Calculated properties

We ran HSE06 on orthorhombic lead disulfide (space group #62) and found that its calculated smallest valence-to-conduction band gap at the same k-point is 1.119 eV. We ran HSE06 on In5Al3P4Sb4 (space group R3m) (+1.6% biaxial strain in the (0001) plane, other dimensions held) and found that its calculated smallest valence-to-conduction band gap at the same k-point is 0.163 eV, its elastic strain energy is 6.075 meV/atom and its average in-plane stress (σ_xx + σ_yy)/2 (tensile > 0) is 2.103 GPa. When tetragonal BaSrTi2Sn4O12 (space group #107) (+2% equibiaxial strain in (001)) is calculated with GW (G0W0@HSE06), the calculated smallest valence-to-conduction band gap at the same k-point is 3.515 eV. We ran TM on GaB4As3PSb (space group P1) (+2% biaxial strain in the (100) plane) and found that its calculated smallest valence-to-conduction band gap at the same k-point is 1.702 eV. We ran HSE03 on trigonal InBAl2N4 (space group #156) and found that its calculated smallest valence-to-conduction band gap at the same k-point is 2.023 eV. When orthorhombic Li5PS4Cl2 (space group #38) (under uniaxial strain of -4.5% in the [010] direction) is calculated with HSE06@PBE, the calculated smallest valence-to-conduction band gap at the same k-point is 3.702 eV. When monoclinic C18H12N2O2 (space group #5) is calculated with LDA, the calculated smallest valence-to-conduction band gap at the same k-point is 2.867 eV. When Mg2Pb2Zn3S7 (space group Cm) is calculated with MS1, the calculated smallest valence-to-conduction band gap at the same k-point is 2.008 eV. When monoclinic yttrium disulfide (space group #12) is calculated with PBEsol, the calculated smallest valence-to-conduction band gap at the same k-point is 1.978 eV. As measured, HgS (F-43m) has an optical gap of 0.54 eV (film, absorption edge from transmission and reflection). When beta-HgS (space group F-43m) (+3.6% uniaxial strain along [110], other dimensions held) is calculated with ωB97X, the calculated smallest valence-to-conduction band gap at the same k-point is 4.419 eV. We ran HSE06 on monoclinic NaScAs2O7 (space group #5) (-1% equibiaxial strain in (001)) and found that its calculated smallest valence-to-conduction band gap at the same k-point is 5.882 eV, its elastic strain energy is 1.296 meV/atom and its average in-plane stress (σ_xx + σ_yy)/2 (tensile > 0) is -1.357 GPa. When unstrained AlP (zincblende, F-43m) is measured, the smallest direct gap is 3.62 eV (300 K, excitonic gap, photoluminescence). We ran HSE06 on wurtzite aluminum monophosphide (-0.75% equibiaxial strain in (0001)) and found that its calculated smallest valence-to-conduction band gap at the same k-point is 3.383 eV. We ran HSE06+D3(BJ) on triclinic C3H6N8 (space group #2) (-1% equibiaxial strain in (001)) and found that its calculated smallest valence-to-conduction band gap at the same k-point is 5.243 eV and its hole conductivity effective mass (directional harmonic mean) is 2.509 m0. We ran HSE06 on Mg2Zn4Se5Te (space group Cm) (-1% biaxial strain in the (100) plane) and found that its calculated smallest valence-to-conduction band gap at the same k-point is 2.037 eV, its elastic strain energy is 1.877 meV/atom and its average in-plane stress (σ_xx + σ_yy)/2 (tensile > 0) is -1.099 GPa. When orthorhombic C2HCl5 (space group #62) (under uniaxial strain of +0.8% in the [001] direction) is calculated with SCAN0, the calculated smallest valence-to-conduction band gap at the same k-point is 7.186 eV. We ran r2SCANh on triclinic SrCaMg4Al4N8 (space group #1) (+1.5% equibiaxial strain in (001)) and found that its calculated smallest valence-to-conduction band gap at the same k-point is 3.654 eV. We ran HSE06 on HgCd3SeTe3 (space group Cm) and found that its calculated smallest valence-to-conduction band gap at the same k-point is 0.878 eV. We ran LDA on monoclinic Mg2HgZnTe4 (space group #6) and found that its calculated smallest valence-to-conduction band gap at the same k-point is 0.546 eV. In experiments on SnO2 (rutile, P42/mnm), the band gap is 3.7 eV (0 K). When tetragonal tin(IV) oxide (space group #122) is calculated with r2SCAN, the calculated smallest valence-to-conduction band gap at the same k-point is 2.962 eV. When monoclinic beryllium diphosphide (space group #14) is calculated with PBEsol0, the calculated smallest valence-to-conduction band gap at the same k-point is 2.435 eV. When a two-dimensional structure of HfSn2S6 is calculated with LDA, the calculated smallest valence-to-conduction band gap at the same k-point is 1.346 eV. When Hf2Fe2Ir2AlGa (space group P-4m2) is calculated with LAK, the calculated smallest valence-to-conduction band gap at the same k-point is 0.633 eV. When monoclinic KMgCuO2 (space group #13) is calculated with HSE06, the calculated smallest valence-to-conduction band gap at the same k-point is 2.845 eV. We ran HSE06+D3 on monoclinic ruthenium tetraoxide (space group #15) (1 GPa) and found that its calculated smallest valence-to-conduction band gap at the same k-point is 3.840 eV.